DFT results

With SevenNet-l3i5 (machine-learned potential), we obtain for ZnAg2SiS4 in Pmn21 a bulk modulus of 59 GPa.
Calculations on zircon-type HfSiO4 (under biaxial strain of -1% in the (100) plane) with DFT (LDA) yield a volume of 10.4 Å³ per atom. Measurements on unstrained HfSiO4 (I41/amd) find a volume of 10.73 Å³/atom (diffraction).
With DFT-PBEsol, we obtain for Mg3Zn2O5 (magnesium zinc oxide) in R-3m (under biaxial strain of -0.8% in the (0001) plane) a calculated band gap of 2.87 eV.
With r2SCAN+rVV10, we obtain for magnetite (Fe3O4) in Fd-3m (-3% uniaxial strain along [001]) a volume of 10.6 Å³ per atom. Experiment gives unstrained Fe3O4 (Fd-3m) a volume of 10.57 Å³/atom (diffraction).
With SCAN+rVV10, we obtain for BaSrAu4O4 (barium strontium gold oxide) in I-4m2 an energy of formation of -1.32 eV per atom.
With DFT-PBEsol, we obtain for Sn4AsI5 in C2/m a calculated band gap of 0.18 eV.
With HISS, we obtain for B4PAsSb2 in R3m a calculated band gap of 1.31 eV.
Calculations on Sr2CdO3 in Imm2 (+1.6% biaxial strain in the (001) plane) with DFT-PBEsol yield a volume of 15.8 Å³ per atom.
With DFT-HSE06, we obtain for CrAlH6 (chromium aluminum hydride) in R-3 an energy of formation of 0.03 eV per atom.
Calculations on Hf2TiNbN (hafnium titanium niobium nitride) in P4/mmm with DFT-PBEsol yield a lowest optical phonon at the zone centre (negative if imaginary) of 123.9 cm⁻¹.
With MS0, we obtain for Re2MoS4Se2 in P-6m2 a net moment of 0.06 μB per atom.
Calculations on the Y-Ru-Ag-Au compound Y6Ru4AgAu in I4/mmm with vdW-DF3-opt1 yield a density of states within about 0.4 eV of the Fermi level of 0.514 states/eV per atom.
With DFT-PBEsol, we obtain for the La-Pt-Al compound LaPt2Al2 in I4/mmm a volume of 19.3 Å³ per atom.
With PET-MAD-S 1.6 (machine-learned potential), we obtain for Nb3N in P-6m2 a lowest optical phonon at the zone centre (negative if imaginary) of -62.48 cm⁻¹.
With DFT-HSE06, we obtain for SnGeSi6 in Pmm2 (at 2 GPa) a calculated band gap of 0.73 eV.
With DFT-r2SCAN, we obtain for the Co-Hf-Ga compound Co4HfGa3 in Im-3m a density of 10.27 g/cm³, a mean distance to the nearest neighbour of 2.539 Å, a lattice constant a of 5.864 Å, a mean distance from Ga to its 8 nearest neighbours of 2.539 Å and a mean distance from Hf to its 8 nearest neighbours of 2.539 Å.
Calculations on the Cr-Bi compound Cr3Bi2 in R-3m with DFT (LDA) yield a volume of 17.6 Å³ per atom.
With BEEF-vdW, we obtain for the Ti-Os-In compound TiOsIn2 in F-43m an energy of formation of 0.19 eV per atom.
Calculations on GeZr2S3Se3 in P3m1 (-1.5% biaxial strain in the (10-10) plane) with HISS yield a calculated smallest direct gap of 1.629 eV.
With WC, we obtain for AgSbSn2 in P4/mmm a density of states within about 0.2 eV of the Fermi level of 0.534 states/eV per atom and a mean Fermi velocity of 9.329 10⁵ m/s.
With DFT-PBEsol, we obtain for SrCaGaSbO6 in I-4 a volume of 11.8 Å³ per atom.
With MACE-MPA-0 (machine-learned potential), we obtain for Nb4B2SnTe in P-6m2 a shear modulus (Hill average) of 85.04 GPa, a Young's modulus (Hill average) of 218.6 GPa, an elastic constant C11 of 246.0 GPa, an elastic constant C12 of 89.43 GPa, an elastic constant C13 of 141.5 GPa and an elastic constant C33 of 333.0 GPa.
With DFT (LDA), we obtain for Cs2KOI in P4/mmm a hole mass (harmonic mean over directions) of 0.766 m_e, a shear modulus (Hill average) of 13.13 GPa, a Young's modulus (Hill average) of 33.42 GPa, a highest zone-centre vibration of the computed cell of 228.9 cm⁻¹, a Poisson's ratio (Hill average) of 0.273 and a longitudinal speed of sound in a polycrystal of 3.074 km/s.
Calculations on Ga3NP2 in Imm2 with Hartree-Fock (remark: doubtful) yield a calculated smallest direct gap of 7.203 eV.
Calculations on Nb4Cu in Fmmm with DFT-PBEsol yield a lowest optical phonon at the zone centre (negative if imaginary) of 71.25 cm⁻¹.
With SevenNet-0 (machine-learned potential), we obtain for Ba4As2HBr in R-3m (+3% biaxial strain in the (0001) plane) (remark: without LO-TO splitting) a top optical phonon of 578 cm⁻¹.
With DFT-HSE06, we obtain for In3GaP3As in Cm a lattice constant a of 13.69 Å, a lattice constant b of 4.128 Å, a lattice constant c of 7.166 Å, a density of 4.844 g/cm³, a mean distance to the nearest neighbour of 2.480 Å and a β of the conventional cell of 99.90 °.
With DFT-r2SCAN, we obtain for SrBrI in P4/nmm an energy of formation of -2.31 eV per atom.
Calculations on Li2InBS4 in I-4 with DD-r2SCANH yield a calculated smallest direct gap of 4.835 eV.
Calculations on SrPt2As2 (strontium platinum arsenide) in I4/mmm with DFT-r2SCAN yield a density of 10.09 g/cm³, a mean distance to the nearest neighbour of 2.687 Å, a lattice constant a of 4.669 Å, a lattice constant c of 9.473 Å and a mean distance from the Sr site to its 18 nearest neighbours of 3.443 Å.
Calculations on Cd2Zn2SSe3 in P3m1 with DFT-r2SCAN yield a lowest optical phonon at the zone centre (negative if imaginary) of 29.04 cm⁻¹.
Calculations on CaGaAlSe2S2 in P21 (+1.6% biaxial strain in (010), no Poisson relaxation) with DFT-PBEsol yield a lowest optical phonon at the zone centre (negative if imaginary) of 21.67 cm⁻¹.